Calculated properties

1. SrAu<sub>2</sub>GeSe<sub>4</sub> [I222]: r2SCAN+rVV10 computed band-gap energy 0.71 eV
2. indium monobromide [Cmcm]: DD-RSH-CAM with spin-orbit coupling computed band-gap energy 1.51 eV [observed: band gap 2.13 eV (an indirect exciton gap, at 2 K, by wavelength-modulated absorption, on a single crystal)]